Computed values

Formula; Symmetry; Case; Functional; Mean atomic volume [Å^3/atom]; experiment
Ga15SbN16; Im-3m; -; r²SCANh; 10; -
CoCuGe2Hf2; P3m1; -; r²SCAN; 16; -
Mg16Co15SnGe16; I-42m; -; GGA-PBEsol; 15; -
Fe3Pt7; C2/m; -; r²SCAN; 15; -
Ca2O9Rb2Si3; Pc; -; r²SCAN+rVV10; 16; -
shandite-type Pb2Rh3S2; -; -; r²SCAN; 19; -
Co7GeO48Sr16Te8; P-1; -; r²SCAN+U; 13; -
Ca2CdP2; Cmc2_1; -; optB86b-vdW; 23; volume = 23.95 Å³/atom (296 K, diffraction)
Al2Ca3P4; C2/c; -; r²SCAN; 22; -
ScSe4Te; C2/m; -; r²SCAN+rVV10; 26; -
Y8Sc23TiO48; P2; -; r²SCAN; 13; -
Al2InY2; Cmmm; -; r²SCAN+rVV10; 23; -
In31IrSb32; P-43m; -; r²SCAN+rVV10; 34; -
orthorhombic FeLaO3; -; -; r²SCAN+U; 12; volume = 12.10 Å³/atom (50 K, diffraction)
F48Hf8SrZn7; R-3; non-spin-polarized; PBE0; 16; -
tetragonal FeZr2; -; -; GGA-PBEsol; 18; volume = 19.01 Å³/atom (diffraction)
Cu3S4Si; Pmn2_1; -; HSE; 18; -
orthorhombic B2Mo2Ni; -; -; GGA-PBEsol; 10; volume = 10.23 Å³/atom (diffraction)
Nd6OsTe2; P-62m; -; r²SCAN+rVV10; 29; -
O3-NaO2Sc; R-3m; -; HSE; 12; volume = 11.77 Å³/atom (diffraction)
GaIn2Te4Tl; I222; -; r²SCAN+rVV10; 31; -
ordered Ba1.5Ca0.5Zn; P4mm; -; r²SCAN+rVV10; 39; -
In2SSe2; R3m; -; r²SCAN; 27; -
CeIrSi; P2_13; -; r²SCAN; 21; volume = 20.75 Å³/atom (diffraction)
LiMnO4V; Cmcm; -; HSE; 11; volume = 11.45 Å³/atom (297 K, diffraction)
Sr15Sc32SnO64; Fmm2; -; r²SCAN; 13; -
CaMg7Zn16As16; C2/m; -; r²SCANh; 19; -
Co4Ga4Ho3; Immm; -; revTPSS; 16; -
AgPSn2; R-3m; -; r²SCAN; 22; -
α-MgPd3; -; -; r²SCAN; 15; -
ordered AgIn0.5Ga0.5O2; P2/m; -; r²SCAN; 13; -
B16InW15; C2; -; r²SCAN; 10; -